PBEsol+DMFT gives a monoclinic Mg5VO6(010) slab [C2/m] (9.0 Å film) a largest persistent d-electron local moment in the paramagnet of 2.905 Bohr magnetons and a largest instantaneous d-shell magnetic moment of 3.000 Bohr magnetons. DFT-HSE06 predicts that the (101) surface of Nb5S4 [I4/m] (6.2 Å film) has a calculated band gap of 0.00 eV. DFT-r2SCAN predicts that triclinic CdSnSe2 [P-1] has a lattice parameter along the a axis of 4.144 Å, a unit-cell parameter b of 7.178 Å and a lattice parameter c of 10.91 Å. DFT (LDA) gives a monoclinic K2CdSnS4(100) slab [C2] (7.1 Å film) a calculated band gap of 1.74 eV. Experiment gives bulk K2CdSnS4 (monoclinic) a band gap of 2.2 eV. r2SCAN+D3(BJ) predicts that monoclinic SnWMoSe5S [Cm] has an E_form of -0.45 eV/atom. PET-OMat-S (machine-learned potential) predicts that monoclinic SrCa3Au2P2 [Cm] has a polycrystalline transverse sound velocity of 1.859 km/s and a ΘD (elastic) of 201.9 K. MS-PBEl predicts that a neutral vacancy on the tungsten sublattice (next to 6 Mo and 2 W) in monoclinic Nb2W5Mo5 [C2/m] (36-atom cell) has an electronic DOS in a window of about ±0.4 eV centered on the Fermi energy of 0.564 states/eV per atom. PBEsol+SOC predicts that Gd substituting for Hf in cotunnite HfO2 [Pnma] (6.25% Gd) (remark: doubtful) has a net spin magnetization integrated over the cell of 6.314 Bohr magnetons, a maximum atom-resolved spin moment of 6.695 Bohr magnetons and a magnitude of the largest atomic orbital magnetic moment of 0.019 Bohr magnetons. DFT-PBEsol gives rhombohedral BaCa2Mg2In2 [R-3m] an electronic DOS in a window of about ±0.2 eV centered on the Fermi energy of 0.583 states/eV per atom, a G_Hill of 20.72 GPa, a Young's modulus (Voigt–Reuss–Hill average) of 50.02 GPa, a C11 of 68.26 GPa, a C12 of 17.78 GPa and a C13 of 14.27 GPa. DFT-PBEsol gives a tetragonal Ti3WRu2(110) slab [P4/mmm] (4.3 Å film) a surface energy of 2.64 J/m^2. DFT-HSE06 gives tetragonal SrRuO3 [I4/mcm] a maximum atom-resolved spin moment of 1.453 Bohr magnetons. In the lab, SrRuO3 (Pnma) shows an ordered moment of 1.4 μB (for Ru, neutron powder diffraction). DFT-PBEsol gives the (001) surface of Ta2Mo2C3 [C2/m] (10.4 Å film) an electronic DOS in a window of about ±0.2 eV centered on the Fermi energy of 0.419 states/eV per atom.